Calculated properties

Ga1 N3 Ti6 [No. 11]
functional: DFT (r2SCAN)
net spin moment: 0.0 μB/atom

Ca3 O32 Pd1 V12 [No. 2]
functional: hybrid DFT (HSE06)
theoretical VBM–CBM gap: 2.1 eV

Cu2 S1 Se2 Sn1(110) surface [No. 9]
functional: DFT (r2SCAN)
specific surface energy: 0.4 J/m^2

Ag2 S3 Se1 Sn1 Zn1 [No. 8]
functional: r2SCAN+rVV10
mean atomic volume: 23 Å³ per atom

B16 Ni7 O32 Sn1 [No. 5]
functional: r2SCAN+U
theoretical VBM–CBM gap: 1.1 eV

Ti2Ge [I4/mcm]
functional: DFT (r2SCAN)
G-modulus: 98 GPa
Young's modulus: 239 GPa

C3 Ta1 Ti5 [No. 12]
functional: DFT (r2SCAN)
bulk modulus: 158 GPa

Hf7 O16 Zr1 [No. 2]
functional: r2SCAN+rVV10
bulk modulus: 190 GPa

B2 Ta3 [No. 127], He_i defect
functional: DFT (r2SCAN)
single-atom helium binding energy in the host: -4.97 eV
volume change on inserting one He atom: 4.6 Å³
change in total magnetization of the cell upon insertion of one He atom: 0.00 μ_B

Au1 Ca2 Si2(10-1) surface [No. 12]
functional: the study of adsorption in HSE06 (starting from r2SCAN's structures)
E_ads(H) from HSE06: -0.515 eV
CO adsorption energy (HSE06): -1.23 eV
HSE06 adsorption energy difference E_ads(H) − E_ads(CO): 0.71 eV

ScTi2N3 [Immm], neutral N vacancy
functional: r2SCAN with the RPA's correction
N vacancy formation energy with RPA correction: 3.35 eV

In3 Sn1(11-2) surface [No. 12]
functional: RPBE
specific surface energy: 0.2 J/m^2

Be1 Mg1 Te2 [No. 122], neutral Vac_Mg defect, Mg-rich limit
functional: DFT (r2SCAN)
energy of formation: 4.0 eV

La1 S8 Zr4 [No. 166]
functional: DFT (r2SCAN)
mean atomic volume: 24 Å³ per atom

KBa2Nb3O9 [P-3m1]
functional: DFT (r2SCAN)
bulk modulus: 189 GPa

Al1 Si3 Ti2(115) surface [No. 38]
functional: DFT (r2SCAN)
specific surface energy: 1.8 J/m^2

Au1 Bi1 Te1 [No. 12]
functional: r2SCAN+rVV10
net spin moment: 0.0 μB/atom

As2 Zn1 [No. 96]
functional: hybrid DFT (HSE06)
theoretical smallest direct band-gap energy Eg,dir: 1.80 eV
theoretical band-gap energy (incl. SOC): 1.72 eV
experimental value: As2 Zn1 (P21/c): band gap 0.92 eV; As2 Zn1 (monoclinic, P21/c): band gap 1.05 eV (exciton optical spectroscopy)

orthorhombic DyCrO3
functional: DFT (r2SCAN)
ΔHf: -3.2 eV/atom

As2 O3 [No. 4]
functional: r2SCAN+D4
density ρ: 4.08 g cm⁻³
E_compound − E_competing phases: 6 meV atom⁻¹
experimental value: As2 O3 (arsenolite, Fd-3m): density 3.87 g/cm³ (298 K, X-ray density)

CaCoO3 [Cmcm], u: 10.0, double counting: following, kelvin: 600
functional: r2SCAN+DMFT at 600 K with U = 10 eV
relative DMFT spectral weight of the magnetic ions at the poorer gap edge (taken as 0 for no gap or a gap set by a wide band): 0.00 %

Al7 N8 Y1 [No. 8], Ca_Al defect
functional: the study of a defect in HSE06 (with r2SCAN's lattice and size correction)
defect acceptor charge transition level (CTL) relative to EV from the HSE06 hybrid functional: 0.74 eV
HSE06 depth of the defect's deepest level from the nearer band edge: 0.74 eV

Ce3 Np1 O8 [No. 166]
functional: DFT (r2SCAN)
ΔHf: -3.7 eV/atom

Co1 Ni3 Si4 [No. 11]
functional: r2SCAN-L
ΔHf: -0.4 eV/atom